Task: estimate the r²SCAN result for Hf₈Si₈PS₇ (space group P4mm).
Answer: density 7.93 g/cm³, energy above competing phases 4 meV/atom, cohesive energy 5.90 eV/atom and states at Fermi level 0.16 per eV per atom

Q: What does r²SCAN give for BaIrGe3 (space group Cmmm)?
A: The shear modulus is 35 GPa and the Young's modulus is 91 GPa.

Task: estimate the r²SCAN result for anglesite (lead(II) sulfate) (space group Pnma).
Answer: electronic permittivity by r2SCAN 3.52

Q: What does PBEsol give for Ta₃Hg₂C₂ (space group R-3m)?
A: The magnetic moment is 0.00 μB per atom.

Task: estimate the r²SCAN+rVV10 result for Ga₂CrS₄ (space group C2/m).
Answer: volume 20.1 Å³ per atom

Task: estimate the HSE06 result for Pr3RhTe4 (space group P32) (remark: 4f levels left out).
Answer: calculated least direct gap 1.29 eV and calculated band gap with spin-orbit coupling 1.17 eV

Task: estimate the r²SCAN result for Cd₄Ta₂O₉(101) (space group P2₁/c).
Answer: ionization energy 6.54 eV

Task: estimate the r²SCAN+rVV10 result for Rb₂CuVS₄ (space group Fddd).
Answer: volume 25.8 Å³ per atom
In experiments on it, the volume is 26.55 Å³/atom (293 K, diffraction).

Task: estimate the r²SCAN result for Sc₂AsP (space group P4/nmm).
Answer: formation energy -1.64 eV per atom

Q: What does r²SCAN+rVV10 give for BaCaTe₂ (space group P-3m1)?
A: The shear modulus is 22 GPa and the Young's modulus is 54 GPa.

Q: What does r²SCAN+rVV10 give for scandium antimonide (ScSb) (space group P6₃/mmc)?
A: The volume is 25.7 Å³ per atom.
When ScSb (Fm-3m) is measured, the volume is 25.05 Å³/atom (diffraction).

Task: estimate the r²SCAN result for Ag₃TaTe₃Se (space group Pmn2₁).
Answer: density 6.51 g/cm³, energy above competing phases 119 meV/atom and cohesive energy 3.45 eV/atom

Q: What does r²SCAN give for nickel(II) titanate (NiTiO₃) (space group Imm2)?
A: The shear modulus is 71 GPa and the Young's modulus is 186 GPa.

Task: estimate the r²SCAN result for Ti₆Ru₇Al(10-10) (space group R-3).
Answer: surface energy 2.90 J/m²

Task: estimate the r²SCAN result for WRu₆Si (space group P-6m2).
Answer: root-mean-square Fermi velocity 2.64 10⁵ m/s, plasma frequency along a 3.17 eV, plasma frequency along b 3.17 eV and plasma frequency along c 3.61 eV

Q: What does r²SCAN give for Pt₂GeSi (space group Pmn2₁) (remark: +0.67 eV on another face)?
A: The adsorption energy of H less that of CO by r2SCAN is -0.09 eV.